Simulation summary

tetragonal perovskite barium titanate by GGA-PBEsol (remark: doubtful) -> unit-cell parameter c 4.069 angstrom [expt.: a = 3.999, c = 4.022 Å (diffraction)]